Calculated properties

At the rev-vdW-DF2 level, monoclinic WReS4 [Cm, #8] shows a density of states within about 0.2 eV of the Fermi level of 0.449 states/eV per atom.
At the optB88-vdW level, the (10-11) face of trigonal Ta10Ge7 [P-31m, #162] (8.4 Å thick) shows a density of states within about 0.2 eV of the Fermi level of 0.526 states/eV per atom.
At the PBEsol level, the (10-10) face of hexagonal Sc6Sn2Si [P-62m, #189] (6.6 Å thick) shows a density of states within about 0.2 eV of the Fermi level of 1.740 states/eV per atom.
According to r2SCAN, the (001) face of tetragonal Ca4YSe5 [I4/mmm, #139] (14.6 Å thick) has a density of states within about 0.2 eV of the Fermi level of 0.160 states/eV per atom.
At the r2SCAN level, a (110) film of FePd2Zn (about 8 Å thick, with Ga for the outermost Zn) (remark: doubtful) shows a density of states within about 0.2 eV of the Fermi level of 0.564 states/eV per atom and a spin polarisation near the Fermi level of -51.13 %.
At the optB88-vdW level, the (100) face of monoclinic Ir2Ni8Zn [C2/m, #12] (12.2 Å thick) shows a density of states within about 0.2 eV of the Fermi level of 1.655 states/eV per atom, a spin polarisation near the Fermi level of -19.03 % and a largest spin moment on one atom of 0.718 μB.
At the PBEsol level, the (001) surface of CrB-type YSi [Cmcm] (11.4 Å film) shows a density of states within about 0.2 eV of the Fermi level of 0.562 states/eV per atom.
According to LDA, the (010) surface of RuNiCu [Imm2] (3.6 Å film) has a density of states within about 0.2 eV of the Fermi level of 1.751 states/eV per atom, a spin polarisation near the Fermi level of -5.94 % and a largest spin moment on one atom of 0.383 μB.
At the r2SCAN level, the (110) surface of Ti2TaNbC4 [P4mm] (11.0 Å film) shows a density of states within about 0.2 eV of the Fermi level of 0.286 states/eV per atom.
At the PBEsol level, the (11-20) surface of Fe3Co5 [P3m1] (6.1 Å film) (remark: doubtful: the cells may differ in a second way, such as a distortion that only some of them made, so their differences needn't come from the stated change) shows a density of states within about 0.2 eV of the Fermi level of 0.960 states/eV per atom, a spin polarisation near the Fermi level of -58.76 % and a largest spin moment on one atom of 2.930 μB.
At the PBEsol level, the (11-20) surface of Au2SnBi [P-6m2] (8.9 Å film) shows a density of states within about 0.2 eV of the Fermi level of 0.440 states/eV per atom.
At the EV93 level, the (10-11) face of rhombohedral Ni2Sn3 [R-3c, #167] (10.5 Å thick) shows a density of states within about 0.2 eV of the Fermi level of 0.518 states/eV per atom.
At the LDA (VWN) level, B1 chromium nitride (remark: not the ground state) shows a density of states within about 0.2 eV of the Fermi level of 1.040 states/eV per atom, a mean Fermi velocity of 2.844 10⁵ m/s, a spin polarisation near the Fermi level of 35.17 % and a largest spin moment on one atom of 1.371 μB. Experiment gives it an ordered moment of 2.4 μB (for Cr, in the orthorhombic phase below the Néel point, by neutron diffraction).
According to r2SCAN, the (100) face of tetragonal La2Sc2Bi2P [I4/mmm, #139] (9.7 Å thick) has a density of states within about 0.2 eV of the Fermi level of 1.088 states/eV per atom.
At the vdW-DF3-opt2 level, the (110) surface of AgIn2Sn2 [I4mm] (11.5 Å film) shows a density of states within about 0.2 eV of the Fermi level of 0.452 states/eV per atom.
According to rMS-RPBEl, the (110) face of tetragonal Au2GaSb [I-42d, #122] (11.2 Å thick) has a density of states within about 0.2 eV of the Fermi level of 0.393 states/eV per atom.